Computed values

According to OFR2, trigonal Al3Cu4Ag (P3m1, #156) has a volume of 13.6 Å³/atom.

According to DFT-HSE06, rhombohedral AlS (R-3m, #166) has a calculated band gap of 2.15 eV.

At the DFT-r2SCAN level, cubic Ag5Ca (F-43m, #216) shows a volume of 19.9 Å³/atom.

According to DFT-r2SCAN, trigonal ordered HgSi0.25Ge0.75Te (P3m1, #156) (remark: doubtful) has a density of states within about 0.4 eV of the Fermi level of 0.154 states/eV per atom.

According to rev-vdW-DF2, tetragonal Pt3Ti (I4/mmm, #139) (with the lattice vectors of TiAl3) has a density of states within about 0.2 eV of the Fermi level of 0.670 states/eV per atom and a mean Fermi velocity of 3.331 10⁵ m/s.

At the HISS level, tetragonal CuPtLa2C (P4/mmm, #123) shows a density of states within about 0.2 eV of the Fermi level of 0.634 states/eV per atom.

At the PET-OMAD-S+D3(BJ) (machine-learned potential) level, Na2AgSb (Cmcm) shows a volume of 23.6 Å³/atom. Experiment gives it a volume of 26.50 Å³/atom (diffraction).

According to AM05, tetragonal PbIn (P4/mmm, #123) has a density of states within about 0.2 eV of the Fermi level of 0.490 states/eV per atom and a mean Fermi velocity of 12.73 10⁵ m/s.

At the WC level, rhombohedral Al3YO6 (R3, #146) (uniaxial strain ε = +0.75% along [0001]) shows a volume of 9.7 Å³/atom.

According to DFT-r2SCAN, BaTiO3 (Amm2) (+2.25% shear strain between [001] and [010]) has an energy relative to the unstrained cell of 0.387 meV/atom and a shear stress of 0.443 GPa.

According to PBEsol+D3(BJ), monoclinic SeO2 (C2/c, #15) has a volume of 14.6 Å³/atom. Experiment gives SeO2 (P42/mbc) a volume of 14.65 Å³/atom (173 K, diffraction).

At the DFT-r2SCAN level, MnCo2Ga3 (P4/mmm) (-2.4% biaxial strain in the (110) plane) shows a lattice constant a of 2.779 Å, a lattice constant c of 9.292 Å, a density of 8.848 g/cm³, a mean distance to the nearest neighbour of 2.443 Å, a shortest distance from Mn to its first shell of neighbours of 2.584 Å and a longest distance from Mn to its first shell of neighbours of 2.779 Å.

According to DFT-r2SCAN, MgCdZnO3 (P3m1) (at 15 GPa) has a volume of 12.0 Å³/atom.

According to DFT-r2SCAN, monoclinic GaIn2YN4 (Pm, #6) has a hole mass (harmonic mean over directions) of 1.915 m_e.

At the r2SCAN+SOC level, tetragonal Sn2Sc2Y2N (I4/mmm, #139) shows a formation energy of -1.28 eV/atom.

At the DFT-r2SCAN level, hexagonal W2N (P63/mmc, #194) (biaxially strained by +4.5% in the (10-10) plane) (remark: doubtful) shows an energy relative to the unstrained cell of 81.06 meV/atom.

At the PET-MAD-S 1.6 (machine-learned potential) level, hexagonal CaSrNCl (P63mc, #186) shows a bulk modulus of 55 GPa.

At the DFT-PBEsol level, hexagonal GaCuBa (P-6m2, #187) (with the lattice vectors of BaPdGa) shows a calculated band gap of 0.00 eV.

According to DFT (LDA), In2AlGaNSb3 (Pmm2) has a highest zone-centre vibration of the computed cell of 498.1 cm⁻¹.

At the DFT-r2SCAN level, CuIn2AsTe2 (I-4m2) shows a volume of 29.7 Å³/atom.

According to DFT-PBEsol, MoPd3 (I4/mmm) has a bulk modulus of 244 GPa.

At the DFT-HSE06 level, cubic SiC2N4 (Pn-3m, #224) shows a formation energy of -0.18 eV/atom.

At the PET-OMat-S (machine-learned potential) level, tetragonal VHf3C4 (I4/mmm, #139) shows an elastic constant C44 of 162.0 GPa, a Poisson's ratio (Hill average) of 0.206, a longitudinal speed of sound in a polycrystal of 6.534 km/s, a transverse speed of sound in a polycrystal of 3.975 km/s and an elastic Debye temperature of 575.5 K.

According to rVV10, tetragonal In3Pd2Pt (P4/mmm, #123) has a density of states within about 0.2 eV of the Fermi level of 0.415 states/eV per atom.